Computed values

hexagonal InFeO₃, 3 GPa by GGA-PBEsol (remark: not the ground state; doubtful) -> average volume per atom 11.0 Å³/atom; vs observed: InFeO3 (P63/mmc) at ambient pressure: volume = 11.67 Å³/atom (296 K, diffraction)
BaSrPt₂O₆ in Amm2, at the lattice parameters of BaCaPt₂O₆ by DD-r2SCANH -> theoretical band gap 2.51 eV
CsKS in P4₂/mmc by GGA-PBEsol -> formation enthalpy -1.05 eV/atom
HfTa3Nb2C6 in P3m1 by revTPSS -> theoretical band gap 0.00 eV
VMoF₆ in R-3, uniaxial strain ε = +1.5% along [11-20] by r²SCAN -> total magnetic moment per atom 0.62 μB/atom
Ga₃AlN₂As₂ in Cm by HSE06 -> theoretical band gap 0.00 eV
Pb₃Si₅ in Pmm2 by PET-MAD-S 1.6 (machine-learned potential) -> Debye temperature from elastic wave velocities 227.8 K
Ag₂GeTeO₆ in R3 by HSE06 -> softest optical mode frequency at q = 0 (negative if unstable) 77.40 cm^-1
ZnMn2SnO6 in R3 by r²SCAN -> softest optical mode frequency at q = 0 (negative if unstable) 124.5 cm^-1
Mn₂CdZnO₄ in I-42m by HSE06 (remark: not the ground state) -> maximum local spin moment 4.282 μB
Ag₂AuIn in R3m, at the lattice parameters of Ag₂ZnIn by HSE06 -> theoretical band gap 0.00 eV
MgCuO2 in Cmme, -1.5% uniaxial strain along [010] by r²SCAN -> length of lattice vector a 6.064 Å, lattice constant b 8.100 Å, cell length c 3.042 Å, density ρ 5.327 g/cm³, average nearest-neighbor distance 1.991 Å, minimum distance from Cu to its nearest neighbors 1.946 Å